Task: estimate the SevenNet-l3i5 (machine-learned potential) result for Ba2SiSe5 [Cm].
Answer: lowest optical phonon at the zone centre (negative if imaginary) 36.29 cm⁻¹

Task: estimate the PET-OMat-S (machine-learned potential) result for MoSi2-type Ti₂Pd [I4/mmm] (-1.5% biaxial strain in the (100) plane).
Answer: volume 16.0 Å³ per atom
In experiments on unstrained Ti2Pd (I4/mmm), the volume is 16.00 Å³/atom (diffraction).